Computed values

We ran PBE on cubic strontium hafnate (under 3 GPa pressure) (remark: doubtful) and found that its hole mass (harmonic mean over directions) is 1.242 m_e. We ran PET-OMAD-S (machine-learned potential) on tetragonal In<sub>3</sub>PAs<sub>2</sub> in I-4m2, no. 119 and found that its volume is 27 Å³ per atom. When trigonal TaSn<sub>2</sub>S<sub>3</sub>Se<sub>3</sub> in P3m1, no. 156 (under 0.5 GPa pressure) is calculated with PBE+D3(BJ), the change in volume is -1.428 %. When orthorhombic Ba<sub>4</sub>Mg<sub>2</sub>In<sub>2</sub>Si<sub>3</sub>Ge in Fmm2, no. 42 (uniaxial strain ∥ [001]: -1%) is calculated with PBEsol, the density of states within about 0.4 eV of the Fermi level is 0.488 states/eV per atom, the energy relative to the unstrained cell is 0.836 meV/atom and the uniaxial stress, positive in tension is -0.863 GPa. We ran PET-MAD-S 1.6 (machine-learned potential) on orthorhombic LaNbSi<sub>2</sub> in Pmn2<sub>1</sub>, no. 31 and found that its volume is 20 Å³ per atom. When tetragonal HgZn<sub>4</sub>Te<sub>5</sub> in I-4, no. 82 is calculated with PET-OMat-S (machine-learned potential), the lowest optical phonon at the zone centre (negative if imaginary) is 38.63 cm⁻¹. When zinc-blende ZnS (uniaxial strain ∥ [110]: -1.6%) is calculated with r2SCAN, the calculated smallest direct gap is 2.704 eV. In the lab, unstrained ZnS (zinc blende, F-43m) shows a band gap of 3.68 eV (direct, bulk). We ran PBE on tetragonal BaTi<sub>3</sub>O<sub>6</sub> in P4/mmm, no. 123 (under 3 GPa pressure) and found that its lattice constant a is 3.945 Å, its lattice constant c is 7.677 Å, its density is 5.239 g/cm³, its mean distance to the nearest neighbour is 2.077 Å, its shortest distance from Ba to its first shell of neighbours is 2.790 Å and its longest distance from Ba to its first shell of neighbours is 2.908 Å. When fcc titanium (biaxial ε<sub>∥</sub> = +1.5%, (110) plane) is calculated with GFN1-xTB (tight binding), the energy relative to the unstrained cell is 7.185 meV/atom and the mean in-plane stress, positive in tension is 3.661 GPa. We ran PBEsol on stishovite (SiO2) in P42/mnm and found that its mean electron mass is 0.43 electron masses. In the lab, SiO2 (amorphous) shows an electron mass of 0.5 m_e (film, tunnelling effective mass, thermally grown thin oxide, Fowler-Nordheim tunnelling). We ran PBEsol on Tl2CdGeTe4 in I-42m and found that its calculated smallest direct gap is 0.411 eV. We ran GFN1-xTB (tight binding) on trigonal PbGe<sub>5</sub>C<sub>2</sub> in P3m1, no. 156 and found that its volume is 19 Å³ per atom. We ran PBE on BaS in P63/mmc (+1.6% uniaxial strain along [1-100]) and found that its volume is 34 Å³ per atom. Experimentally, unstrained BaS (Fm-3m) has a volume of 32.58 Å³/atom (diffraction). We ran PBE on monoclinic Li<sub>2</sub>V<sub>4</sub>O<sub>11</sub> in C2/m, no. 12 and found that its volume is 12 Å³ per atom. When tetragonal InPbS<sub>2</sub> in P4/mmm, no. 123 is calculated with LDA, the calculated band gap is 0.0 eV. When cubic selenium in Pm-3m, no. 221 is calculated with rev-vdW-DF2, the bulk modulus is 74 GPa. When Se (hexagonal, P3121) is measured, the bulk modulus is 9.1 GPa (298 K). We ran HSE06@PBE on tetragonal InGa<sub>6</sub>YN<sub>8</sub> in P-42m, no. 111 and found that its calculated band gap is 2.2 eV. When paraelectric LN is calculated with PET-OMat-S (machine-learned potential), the volume is 11 Å³ per atom. In the lab, LiNbO3 (R-3c) shows a volume of 10.29 Å³/atom (diffraction). We ran PBE on trigonal K<sub>2</sub>W<sub>3</sub>O<sub>9</sub> in P-3m1, no. 164 (uniaxial strain ∥ [11-20]: -1.5%) and found that its density of states within about 0.4 eV of the Fermi level is 0.163 states/eV per atom. When trigonal InGaAlAs<sub>3</sub> in P3m1, no. 156 (+1.8% shear, axes [0001] and [11-20]) is calculated with PBE, the calculated band gap is 0.0 eV. When monoclinic GeSi<sub>2</sub>O<sub>6</sub> in C2, no. 5 is calculated with MACE-MPA-0 (machine-learned potential), the volume is 14 Å³ per atom. We ran GW (G0W0@PBE) on rhombohedral Sc<sub>2</sub>GaAlO<sub>6</sub> in R3, no. 146 and found that its calculated band gap is 6.7 eV. We ran r2SCAN on orthorhombic BaSrHfTiO<sub>6</sub> in Pmm2, no. 25 and found that its mean electron mass is 0.71 electron masses. When rutile GeO2 in P42/mnm (+1.5% biaxial strain in the (001) plane) is calculated with PBE (remark: doubtful), the static permittivity is 17. As measured, unstrained GeO2 (P42/mnm) has a static permittivity of 14.5 (single crystal, in the basal plane, infrared reflectance).